Compound  Symmetry  Functional  Remark  V/N [Å³/atom]  experimental value
monoclinic Ni3AgSn2Sb  Cm, #8  MACE-MPA-0 (machine-learned potential)  -  18  -
hexagonal Ta2RuFe3  P6_3/mmc, #194  MACE-MPA-0 (machine-learned potential)  -  14  -
tetragonal Ba3In2O5Se  P4/mmm, #123  r2SCAN  -  19  -
ScRu2Bi  Fm-3m  PET-MAD-S 1.6 (machine-learned potential)  -  17  -
KCNSe  P21/c  HSE06  -  27  -
monoclinic PdNi4  C2/m, #12  SevenNet-l3i5 (machine-learned potential)  -  12  -
orthorhombic potassium lead tribromide  Cmcm, #63  r2SCAN  -  35  -
Li2UF8  I4/mmm  r2SCAN  -  12  -
CdGaBiTe  Cm  SevenNet-l3i5 (machine-learned potential)  -  35  -
Po2Bi2Se  C2/m  rev-vdW-DF2  -  34  -
cubic potassium fluoride  Pm-3m, #221  HSE06  -  17  KF (Fm-3m): volume = 19.11 Å³/atom (diffraction)
monoclinic Hf2CoSn  P2_1/m, #11  PBEsol  -  19  -
orthorhombic Ca2BN2Cl  Pnma, #62  PBEsol  -  17  volume = 16.94 Å³/atom (diffraction)
monoclinic BaFeCuGa5  C2/m, #12  HSE06  doubtful  19  -
orthorhombic HfFeB4  Cmmm, #65  GAM  -  8  -
Ti10TaNb  C2/m  HSE06  -  17  -